| Formula | Symmetry | Case | Theory | Remark | Result | observed |
|---|---|---|---|---|---|---|
| rubidium molybdate | P4̄2₁c | - | HSE06 | - | calculated least direct gap 6.16 eV | - |
| SrP2N4 | I-4 | - | r2SCAN | - | calculated least direct gap 4.82 eV | - |
| Cs₂BiInBr₆ | I4/m | - | HSE06 | - | calculated least direct gap 1.41 eV | - |
| NaGeO(AsO₄) | C2/c | - | PBEsol | - | calculated least direct gap 2.39 eV | - |
| Cu₂SiS₃ | Cmc2₁ | - | HSE06 | - | calculated least direct gap 2.73 eV; density 3.89 g/cm³; energy above competing phases -32 meV/atom | density 3.81 g/cm³ (high-temperature form); Cu2SiS3 (Cc): band gap 2.56 eV (powder) |
| Ca₂TiO₄ | Fddd | - | HSE06 | - | calculated least direct gap 5.36 eV | - |
| LiAg₂SbS₃ | Cc | - | HSE06 | - | calculated least direct gap 2.55 eV | - |
| Sr2La2N3Cl | R-3m | no spin | HSE06 | - | calculated least direct gap 1.59 eV; density 5.36 g/cm³ | - |
| BaCuF₄ | Cmc2₁ | - | r2SCAN | - | calculated least direct gap 1.28 eV | - |
| Li3NbS4 | I-43m | - | HSEsol | - | calculated least direct gap 2.23 eV; density 3.04 g/cm³; energy above competing phases 17 meV/atom | Li3NbS4 (rock salt): density 2.92 g/cm³ (powder, mechanochemically prepared, may contain amorphous phase, gas pycnometry) |
| BiHf₂TaO₈ | P2 | - | HSE06 | - | calculated least direct gap 4.70 eV | - |
| BiAsO₃ | P2₁/m | - | PBE | - | calculated least direct gap 2.00 eV | - |
| potassium hexafluoroniobate | Fm3̄m | - | HSE06 | - | calculated least direct gap 7.75 eV | - |
| Rb₃LiBe₄As₄ | P2₁/m | - | HSE06 | - | calculated least direct gap 1.64 eV | - |
| NdCu₃FeTi₃O₁₂ | R3̄ | - | r2SCAN+U | 4f levels left out | calculated least direct gap 1.45 eV | - |
| LiMnFeO₃ | C222₁ | - | HSE06 | - | calculated least direct gap 2.92 eV | - |
| CsAgUS₃ | Cmcm | - | r2SCAN+rVV10 | - | calculated least direct gap 0.54 eV | - |
| RbPbIO₆ | P6₃22 | - | r2SCAN+rVV10 | - | calculated least direct gap 2.21 eV | - |
| LaSeS | Immm | - | HSE06 | - | calculated least direct gap 2.31 eV | - |
| AsHF₆ | Cm | - | r2SCAN+D4 | - | calculated least direct gap 5.93 eV | - |
| NbSeI | F4̄3m | - | HSE06 | - | calculated least direct gap 1.22 eV | - |
| tungsten trifluoride | R3̄c | - | r2SCAN+U+rVV10 | - | calculated least direct gap 3.78 eV | - |
| AgP₂O₆ | Pbam | - | r2SCAN | - | calculated least direct gap 1.10 eV | - |
| CsCu₂AuSe₂ | C2/m | - | PBE | - | calculated least direct gap 1.70 eV | - |